CsBe4P3 (P4/mmm) by r2SCAN0 -> calculated band gap 2.29 eV
In4TeN3 (Pm-3m, No. 221) by MS-B86bl (remark: doubtful: the cell and its end members may not have kept one structure) -> energy of mixing from InTe and InN in the Fm-3m structure 753.9 meV/atom
Y2ScInN4 (Cmmm, No. 65), at 2 GPa by DFT-PBEsol -> volume 13.0 Å³/atom
Sr2GeS4 (P21/m, No. 11) by DFT-r2SCAN -> volume 25.4 Å³/atom
rock-salt NaBr (Fm-3m), +2% uniaxial strain along [110] by DFT-r2SCAN -> density 3.246 g/cm³, mean distance to the nearest neighbour 2.959 Å, shortest distance from Na to its first shell of neighbours 2.959 Å, longest distance from Na to its first shell of neighbours 2.983 Å, mean transverse strain -0.551 % [expt.: unstrained NaBr (cubic, Fm-3m): density 3.2 g/cm³ (298 K)]
BeCdGe2Sb4 (I-4, No. 82) by DFT-HSE06 -> electron effective mass 0.17 m_e
FeGaSn (F-43m, No. 216) by HSEsol (remark: not the ground state; doubtful) -> volume 16.5 Å³/atom
Ba3La (P-6m2, No. 187), on the lattice of Ba3Sr by DFT-HSE06 -> lowest optical phonon at the zone centre (negative if imaginary) 17.94 cm⁻¹
ordered ScTe0.5Se0.5 (P63/mmc, No. 194) by SCAN -> volume 22.5 Å³/atom
Zr5Co (P4/mmm) by DFT-HSE06 (remark: without LO-TO splitting) -> highest zone-center phonon 213 cm-1
RbNaSn2Cl6 (R3, No. 146) by AM05 -> calculated band gap 3.16 eV
SrPbO3 (C2/m) by SevenNet-l3i5+D3(BJ) (machine-learned potential) -> volume 16.7 Å³/atom [expt.: SrPbO3 (Pnma): volume 14.54 Å³/atom (diffraction)]
Sc4AsSe3 (Cmmm, No. 65), +3% biaxial strain in the (001) plane by DFT-PBEsol -> lowest optical phonon at the zone centre (negative if imaginary) 77.12 cm⁻¹
AgSb3 (P4/mmm, No. 123), on the lattice of AgIn3 by DFT-r2SCAN -> density of states within about 0.2 eV of the Fermi level 0.502 states/eV per atom, mean Fermi velocity 9.153 10⁵ m/s, Drude plasma energy (mean over directions) 8.502 eV, Drude plasma energy (in the basal plane) 9.186 eV, Drude plasma energy (along c) 6.932 eV, resistivity times mean free path, ρλ (mean over directions) 7.885 10⁻¹⁶ Ω m²
CsRb2ReO4 (I-4, No. 82), +1.6% biaxial strain in the (001) plane by MACE-MPA-0+D3(BJ) (machine-learned potential) -> energy relative to the unstrained cell 2.188 meV/atom, mean in-plane stress, positive in tension 0.982 GPa
ordered Mg0.6Zn0.4O (C2/m, No. 12), +1.5% biaxial strain in the (010) plane by DFT-r2SCAN -> volume 9.7 Å³/atom
TiNbRu3Ga (Amm2, No. 38), +1.5% uniaxial strain along [001] by DFT-r2SCAN (remark: without LO-TO splitting) -> highest zone-center phonon 278 cm-1
Nb5Ag (Cmmm, No. 65) by MACE-MPA-0 (machine-learned potential) -> lowest optical phonon at the zone centre (negative if imaginary) 73.82 cm⁻¹
CaMgC4 (Cmmm, No. 65) by PET-MAD-S 1.6 (machine-learned potential) -> formation energy 0.05 eV/atom
CsCl-type CoHf by r2SCAN-L -> volume 15.9 Å³/atom [expt.: volume 15.84 Å³/atom (diffraction)]
GaBiO4 (Cmmm, No. 65), +2.25% shear strain between [100] and [001] by HISS -> calculated band gap 2.41 eV
Ba2TcH7 (Cm, No. 8), +2.25% shear strain between [001] and [010] by B1WC -> calculated band gap 2.68 eV
La6Ga2NO (Fm-3m, No. 225) by DFT (LDA) (remark: doubtful) -> density of states within about 0.2 eV of the Fermi level 0.529 states/eV per atom
CaRuCdH6 (Cm, No. 8), on the lattice of BaRuCdH6 by DFT-PBEsol -> static dielectric constant 16.5
Mo2Al (P-3m1, No. 164) by EAM (force field) -> highest zone-centre vibration of the computed cell 279.2 cm⁻¹
Tl4SbPBi2 (I-4, No. 82) by r2SCAN+SOC (remark: doubtful: it includes the strain energy of another functional's geometry) -> formation energy 0.13 eV/atom
MgYPd2 (Fm-3m, No. 225) by DFT-PBEsol -> formation energy -0.78 eV/atom
SrB2Te4 (Cccm) by DFT-r2SCAN -> volume 28.9 Å³/atom
WV (Fd-3m, No. 227) by PBEsol+DMFT -> calculated band gap 0.00 eV
ordered Mg0.75Zn0.25O (C2/m, No. 12), +0.8% biaxial strain in the (010) plane by HSE06+BSE -> refractive index at 589 nm with excitons 1.916
cubic caesium potassium antimonide, -3% biaxial strain in the (001) plane, other dimensions held by DFT-r2SCAN -> energy relative to the unstrained cell 8.729 meV/atom, mean in-plane stress, positive in tension -1.191 GPa
Pb3S2Se (Cmcm) by DFT-r2SCAN -> electron effective mass 0.17 m_e